Calculated properties

| crystal | space group | case | theory | remark | highest optical phonon frequency at Γ [1/cm] | lab value |
|---|---|---|---|---|---|---|
| tetragonal FePt2Pd | P4/mmm | lattice parameters set to FePt2Ni values | EAM (force field) | without LO-TO splitting | 252 | - |
| trigonal Al5BAs6 | P3m1 | - | MACE-MPA-0 (machine-learned potential) | without LO-TO splitting | 408 | - |
| 1T-TaSe2 | - | -2% biaxial strain parallel to (0001) | optB88-vdW | without LO-TO splitting | 261 | - |
| tetragonal V4Au5 | I4/mmm | - | PET-MAD-S 1.6 (machine-learned potential) | without LO-TO splitting | 291 | - |
| rock-salt AgBr | Fm-3m | -1% biaxial strain parallel to (111) | PET-MAD-S 1.6+D3(BJ) (machine-learned potential) | without LO-TO splitting | 91 | unstrained AgBr (Fm-3m): highest zone-centre phonon 79 cm⁻¹ (290 K, far-infrared reflection) |
| SiGe7 | P-43m | - | PBEsol | without LO-TO splitting | 379 | - |
| anatase (TiO2) | - | - | Buckingham (force field) | without LO-TO splitting | 825 | highest zone-centre phonon 639 cm⁻¹ (anatase, powder, Raman) |
| GaAlP2 | R3m | - | PBEsol | without LO-TO splitting | 438 | - |
| CsKMnH6 | F-43m | - | PBEsol | without LO-TO splitting | 1695 | - |
| monoclinic ZrTi3Si3Ge | Pm | - | PET-OMat-S (machine-learned potential) | without LO-TO splitting | 422 | - |
| trigonal Cd4SSe2Te | P3m1 | +2% biaxial strain parallel to (0001) | Stillinger-Weber (force field) | without LO-TO splitting | 342 | - |
| Se | P3121 | - | LDA | without LO-TO splitting | 198 | Se (trigonal, P3121): highest zone-centre phonon 237 cm⁻¹ (A1 Raman) |